Zr5Ta2B13 in P-6m2
functional: DFT-PBE
magnetic moment: 0.00 Bohr magnetons per atom

Gd2Si2B3 in Immm, #71
functional: DFT-PBE
ρ: 6.19 g/cm³
energy relative to competing phases: 73 meV atom⁻¹
E_coh per atom: 5.61 eV/atom
electronic density of states at the Fermi level N(E_F): 0.45 per eV per atom

rubidium copper chloride (Rb2CuCl4) in Cmce, #64
functional: r²SCAN+rVV10
remark: the magnetic order is undecided
maximum local magnetic moment: 0.59 μ_B
spontaneous magnetization: 0.06 T
energy of the lowest non-ferromagnetic order relative to the ferromagnetic state: 0.0 meV per magnetic atom

Li-Nd-Sn compound LiNdSn2 in Cmcm, #63
functional: DFT-r2SCAN
remark: 4f moments left out
magnetic moment: 0.00 Bohr magnetons per atom

half-Heusler NiTiSb
functional: DFT-PBE
elastic shear modulus: 58 GPa
E-modulus: 150 GPa

tungsten carbide (WC) in P6_3/mmc, #194
functional: DFT-r2SCAN
ρ: 15.90 g/cm³
E_coh per atom: 7.73 eV/atom
electronic density of states at the Fermi level N(E_F): 0.217 per eV per atom
experiment: WC (P-6m2): density = 15630 kg/m³ (298 K), cohesive energy = 376 kcal/mol

La-Mn-Pt compound LaMnPt in Pnma, #62
functional: DFT-r2SCAN
ρ: 9.68 g/cm³
energy relative to competing phases: 34 meV atom⁻¹
E_coh per atom: 5.09 eV/atom
electronic density of states at the Fermi level N(E_F): 0.73 per eV per atom

vacancy-ordered double perovskite WCs2Cl6
functional: r²SCAN+U+rVV10
volume: 29.5 Å^3/atom
experiment: volume = 29.87 Å³/atom (293 K, diffraction)

Be3BN3 in P63/mmc
functional: DFT-r2SCAN
ρ: 2.48 g/cm³
energy relative to competing phases: 178 meV atom⁻¹
E_coh per atom: 5.65 eV/atom

GaKSi2O6 in C2, #5
functional: DFT-r2SCAN
magnetic moment: 0.00 Bohr magnetons per atom

aluminum chromium oxide (AlCrO3) in R-3, #148
functional: DFT-PBE
ρ: 4.54 g/cm³
energy relative to competing phases: 25 meV atom⁻¹
E_coh per atom: 5.84 eV/atom

lithium tantalum sulfide (Li3TaS4) in Pmn2_1, #31
functional: DFT-r2SCAN
bulk modulus B_0: 21 GPa